Simulation summary

monoclinic Ga2Al3As4Sb [#8], Cd incorporated on the Ga sublattice (site 1 of 2), on 1 of 6 sublattice sites | MACE-MPA-0 (machine-learned potential) | substitution energy: 0.59 eV
FeCoSi2 [P21], (100) surface, 4.4 Å film | PBEsol | average nearest-neighbor distance: 2.273 Å | vertical distance between the film's topmost and bottommost nuclei: 2.834 Å | shortest interatomic distance d_min: 2.246 Å
orthorhombic Ta2F [#69], Se incorporated on the F sublattice, on 1 of 12 sublattice sites | r2SCAN | density of states within about 0.4 eV of the Fermi energy: 0.631 states/eV per atom
gallium oxide, (100) film, roughly 12 Å in thickness, outermost Ga sites occupied by Al | HSE06@PBE | theoretical minimum vertical band gap: 4.333 eV
tetragonal ordered Ga0.2Al0.8P(100) surface [#82], 4.4 Å thick film | PBE | electron affinity χ: 5.00 eV
rhombohedral tungsten disulfide | PBE | theoretical band-gap energy: 0.89 eV [measured: optical gap = 2.07 eV (3R)]
trigonal Pt3NiAl6(11-20) surface [#156], 8.3 Å thick film | r2SCAN (remark: doubtful) | density of states within about 0.2 eV of the Fermi energy: 0.380 states/eV per atom
YCI, neutral I vacancy in a sheet, 24-atom cell | LDA | density of states within about 0.4 eV of the Fermi energy: 0.283 states/eV per atom
bcc molybdenum(111) surface, 6.3 Å thick film | MEAM (force field) | surface energy σ: 3.00 J m⁻² [measured: Mo (Im-3m): mean surface energy = 1.96 J/m² (solid-vapor, at the melting point)]
rhombohedral NaYSe2 [#166] | PBEsol | cell volume per atom: 24.9 A^3/atom
ThCr2Si2-type LaCo2P2 | PBEsol | unit-cell edge length a: 3.727 Å | unit-cell parameter c: 11.07 Å [measured: a = 3.815, c = 11.04 Å]
orthorhombic titanium monosilicide [#65] | LDA (remark: doubtful: it includes the strain energy of another functional's geometry) | enthalpy of formation: -0.61 eV per atom [measured: TiSi (Pnma): formation enthalpy = -39.2 kcal/mol, or -0.85 eV/atom (298 K)]
t-hafnium oxide(100) surface, 3.6 Å thick film | PBE | theoretical minimum vertical band gap: 4.004 eV [measured: bulk HfO2 (monoclinic, P21/c): smallest direct gap = 5.61 eV (powder, 300 K, diffuse reflectance)]
triclinic ordered Cd0.5Hg0.5Te [#1], neutral Cu in an interstitial position, supercell size: 24 atoms, reference: pure elements | PBEsol (remark: doubtful: it includes the strain energy of another functional's geometry) | energy of formation: 0.71 eV
orthorhombic TaNb2Ge6 [#21] | MACE-MPA-0 (machine-learned potential) | compression modulus: 183 GPa
orthorhombic TiAsTe(100) surface [#71], 3.5 Å thick film | PET-OMAD-S (machine-learned potential) | surface energy σ: 0.85 J m⁻²
monoclinic WMo3TeS7 [#6] | LDA (remark: doubtful: it includes the strain energy of another functional's geometry) | enthalpy of formation: -0.82 eV per atom
rhombohedral In2Al3P2As3 [#160] | PET-OMat-S (machine-learned potential) | C44: 30.66 GPa
ordered Zr0.5Ti0.5O2, (100) film, roughly 10 Å in thickness, outermost O sites occupied by Se | PBEsol | theoretical minimum vertical band gap: 2.118 eV
tetragonal Na2CaOF2 [#123], Ag incorporated on the Na sublattice, on 1 of 8 sublattice sites | r2SCAN (remark: doubtful: it includes the strain energy of another functional's geometry) | substitution energy: 2.26 eV
trigonal MgZn2Se3(11-20) surface [#156], 4.1 Å thick film | r2SCAN | ionization potential (IP): 6.18 eV
cubic La3Mg(111) surface [#221], 11.6 Å thick film | optB88-vdW | work function Φ: 2.53 eV
cubic potassium hexachlorotungstate(IV) [#225] | PBEsol (remark: doubtful) | density of states within about 0.4 eV of the Fermi energy: 0.770 states/eV per atom
tetragonal lead fluoride(001) surface [#92], 8.0 Å thick film | PBEsol | theoretical minimum vertical band gap: 4.632 eV [measured: bulk PbF2 (Fm-3m): band gap = 5.84 eV (298 K, reflectance)]
orthorhombic PdCuSn2 [#58] | PBEsol | density of states within about 0.2 eV of the Fermi energy: 0.345 states/eV per atom
orthorhombic InGa2P3(110) surface [#36], 3.9 Å thick film | HSE06@PBE | theoretical band-gap energy: 2.91 eV
rhombohedral ordered AlP0.75As0.25 [#160] | r2SCAN | unit-cell edge length a: 3.906 Å | unit-cell parameter c: 38.25 Å
Pb2CGe [R3m], (11-20) surface, 4.9 Å film | LDA (remark: doubtful: it includes the strain energy of another functional's geometry) | surface energy σ: 0.87 J m⁻²
Hf2S3Se [P3m1], P substituting for S (site 3 of 3), 1 in 12 | PBE+D3(BJ) (remark: doubtful) | substitution energy: 2.50 eV
PtPdSi2 [Pmc21], (010) surface, 12.1 Å film | rev-vdW-DF2 | theoretical band-gap energy: 0.00 eV
W2MoGe2Si4 [Imm2], As substituting for Si (next to 4 Ge, 1 Mo, 1 Si and 4 W), 1 in 12 | r2SCAN | unit-cell edge length a: 3.257 Å | b lattice parameter: 9.771 Å | unit-cell parameter c: 7.959 Å | average nearest-neighbor distance at the 10-coordinate dopant site: 2.681 Å | change in cell volume per atom: 0.948 %
TiO2 [Pnma], (010) surface, 7.5 Å film | HSE06 | theoretical band-gap energy: 4.82 eV [measured: bulk TiO2 (phase not stated): band gap = 3.03 eV (0 K)]